- intermetallic AuBi3 (P4/mmm), pressurized to 1 GPa: DFT (PBEsol) N(E) within ~0.2 eV of EF 0.466 states/eV per atom, avg. Fermi velocity vF 10.94 10⁵ m/s
- Sr2GaTaO6 (I4/m): PET-OMat-S+D3(BJ) (machine-learned potential) V/N 12.4 Å3/atom; vs experiment: volume 12.27 Å³/atom (298 K, diffraction)
- ordered MgS0.25Se0.25Te0.5 (Pmm2): DFT-LDA V/N 28.3 Å3/atom
- silver difluoride (AgF2) (P2_1/c): PBE+D3(BJ) V/N 15.3 Å3/atom; vs experiment: AgF2 (Pbca): volume 13.80 Å³/atom (diffraction)
- CdPTe3 (C2/m): TPSS theoretical band gap 0.39 eV
- indium gallium telluride (InGaTe3) (P6_3/mmc): SevenNet-0 (machine-learned potential) lowest zone-center optical phonon frequency (negative if imaginary) -62.30 cm-1
- cesium tetrabromomercurate(II) (Cs2HgBr4) (P2_1): DFT (PBEsol) hole conductivity effective mass (directional harmonic mean) 0.868 m_0
- barium indium aluminum antimonide (Ba10InAl10Sb) (Pmm2): MACE-MPA-0 (machine-learned potential) lowest zone-center optical phonon frequency (negative if imaginary) 32.97 cm-1
- hafnium tin sulfide (HfSnS4) (Cmmm), (001) biaxial strain, ε = -2%: DFT (PBE) V/N 22.8 Å3/atom
- rutile zinc difluoride (P4_2/mnm): r2SCAN meta-GGA theoretical band gap 4.17 eV; vs experiment: band gap 7.0 eV
- zirconium(IV) chloride (ZrCl4) (P2/c): GLLB-SC theoretical minimum direct band gap 6.014 eV
- W4GeSi7 (Pm), -1.6% biaxial strain in the (001) plane: DFT (PBE) V/N 13.5 Å3/atom